Task: estimate the r2SCAN result for orthorhombic aluminum tungstate.
Answer: highest phonon at Γ with LO-TO splitting 1059 cm⁻¹

Task: estimate the BLYP result for A15 trivanadium silicide [Pm3̄n].
Answer: lattice constant a 4.754 Å
Experimentally, it has a = 4.725 Å (cubic).

Task: estimate the PBE+D3 result for cobalt triantimonide [Im3̄].
Answer: volume 22.8 Å³ per atom
When it is measured, the volume is 23.05 Å³/atom (diffraction).

Q: What does rev-vdW-DF2 give for YAu3 [Pmmn]?
A: The energy of formation is -0.76 eV per atom.

Task: estimate the B3LYP result for FeSO4 [Pnma].
Answer: energy of formation -1.53 eV per atom
In the lab, FeSO4 (phase not stated) shows a formation enthalpy of -928.4 kJ/mol (298 K).

Task: estimate the vdW-DF2 result for monoclinic lithium zirconate.
Answer: lattice constant a 5.580 Å, lattice constant b 9.153 Å, lattice constant c 5.569 Å and cell angle β 113.76 degrees
In the lab, Li2ZrO3 (C2/c) shows a = 5.422, b = 9.022, c = 5.419 Å (neutron powder diffraction, on the paper's own axes).

Task: estimate the PBEsol result for KOH [P21/c].
Answer: energy of formation -1.39 eV per atom
As measured, KOH (P21/m) has a formation enthalpy of -424.8 kJ/mol, or -1.468 eV/atom (298 K).

Q: What does HSEsol give for orthorhombic SrPbO3 [Pnma]?
A: The calculated least direct gap is 1.52 eV.
As measured, it has a band gap of 1.76 eV (optical).

Task: estimate the revPBE+D3 result for sursassite (Mn₂Al₃Si₃O₁₄H₃) (remark: D3 may have made this false).
Answer: isotropic shear modulus 79.0 GPa, isotropic Young's modulus 199 GPa, isotropic Poisson's ratio 0.259, elastic constant C11 224 GPa, elastic constant C12 89.2 GPa and elastic constant C13 81.3 GPa

Q: What does vdW-DF-cx give for α-beryllium oxide?
A: The energy of formation is -2.87 eV per atom.
As measured, it has a formation enthalpy of -145.4 kcal/mol (α, 298 K).

Task: estimate the PBE result for kieserite-type FeSO₄·H₂O.
Answer: lattice constant a 6.963 Å, lattice constant b 7.864 Å, lattice constant c 7.747 Å and cell angle β 115.00 degrees
When FeSO4·H2O (C2/c) is measured, a = 7.086, b = 7.55 Å (295 K, synchrotron powder X-ray diffraction, on the paper's own axes).

Task: estimate the BLYP result for LuAu2 [I4/mmm].
Answer: energy of formation -0.93 eV per atom

Task: estimate the PBEsol-1/2 result for Zn2GeO4 [R-3] (on the r2SCAN structure).
Answer: calculated least direct gap 4.65 eV
Experiment gives Zn2GeO4 (R-3) a band gap of 4.6 eV (willemite).

Task: estimate the rev-vdW-DF2 result for Co₃Nb [P6₃mc].
Answer: volume 12.1 Å³ per atom

Task: estimate the r²SCAN, corrected for spin-orbit coupling result for Pt₂B [P6₃/mmc].
Answer: energy of formation -0.17 eV per atom

Q: What does PET-MAD, harmonic, on a structure that the potential relaxed and DFT didn't give for spinel zinc gallate [Fd3̄m] (remark: without LO-TO splitting)?
A: The top optical phonon is 698 cm⁻¹.
In the lab, ZnGa2O4 (Fd-3m) shows a highest zone-centre phonon of 714 cm⁻¹ (Raman).